Simulation summary

Formula, Symmetry, Theory, Remark, Result, expt.
D022 vanadium trialuminide, -, BEEF-vdW, -, V spin moment 0.00 μB, -
orthorhombic VAu2, No. 63, HSE06 hybrid DFT, -, V spin moment 2.42 μB, -
C15 ZrV2, -, r²SCAN+D3, -, V spin moment 1.05 μB, -
monoclinic V6O13 (hexavanadium tridecaoxide), No. 12, HSE06 hybrid DFT, -, V spin moment 0.82 μB; O spin moment 0.23 μB, -
VCo3, P63/mmc, r²SCAN+rVV10, -, V spin moment 1.16 μB; Co spin moment 1.18 μB, -
rhombohedral VCl3 (vanadium(III) chloride), No. 148, vdW-DF3-opt2, -, V spin moment 1.69 μB, -
Rh2VSn, I4/mmm, HSEsol, -, V spin moment 1.99 μB, -
V2CAs MAX phase, -, optB88-vdW, -, V spin moment 0.00 μB, -
cubic V (vanadium), No. 229, LAK, -, V spin moment 1.23 μB, -
CdI2-type VCl2, P-3m1, rev-vdW-DF2, -, V spin moment 2.27 μB, -
hexagonal BaV6O11, No. 194, MS2, -, V spin moment 1.41 μB, -
D022 VPt3, -, r2SCAN meta-GGA, -, V spin moment 1.36 μB, "VPt3 (phase not stated): ordered moment = 1 μB (for V, 1.7 K, atomically ordered)"
orthorhombic VOCl (vanadium(III) oxide chloride), No. 59, revTPSS, it relaxed far from the starting structure, V spin moment 1.43 μB, "ordered moment = 1.3 μB (for V, 2 K, neutron powder diffraction)"
orthorhombic Pb2(VO)3(SeO3)5, No. 62, B3LYP, -, V spin moment 0.70 μB, -
lacunar spinel GaV4Se8, No. 216, revPBE+D3, -, V spin moment 1.15 μB, -
orthorhombic Sr2(VO)3(SeO3)5, No. 62, PBE+D3, -, V spin moment 0.65 μB, -
monoclinic NaV2O4, No. 15, DFT-LDA, -, V spin moment 0.00 μB, -
tetragonal VMoO5 (vanadyl molybdate), No. 85, revPBE+D3, D3 may have made this false, V spin moment 0.52 μB, "ordered moment = 0.41 μB (for V, 2 K, neutron powder diffraction)"
L21 Ni2VSn, -, optB88-vdW, -, V spin moment 1.09 μB, -
cubic Ru2VSi, No. 225, r2SCAN meta-GGA, -, V spin moment 0.94 μB, -
1T-vanadium diselenide, No. 164, r²SCAN0, -, V spin moment 1.40 μB, -
cubic Laves phase HfV2, -, BLYP, -, V spin moment 0.00 μB, -
rocksalt vanadium monoxide, No. 225, r²SCAN0, -, V spin moment 2.23 μB, -
cubic Ru2VGe, No. 225, AM05, -, V spin moment 0.81 μB, -
karelianite (vanadium(III) oxide), -, B3LYP, -, V spin moment 1.48 μB, ordered moment = 1.2 μB (for V)
V4O7, P-1, vdW-DF2, -, V spin moment 1.30 μB, -
MoPt2-type VPt2, -, revPBE, -, V spin moment 0.00 μB, -